Calculated properties

rock-salt GdN by r2SCAN+D3 → volume 15 Å³ per atom; vs measured: volume 15.62 Å³/atom (diffraction)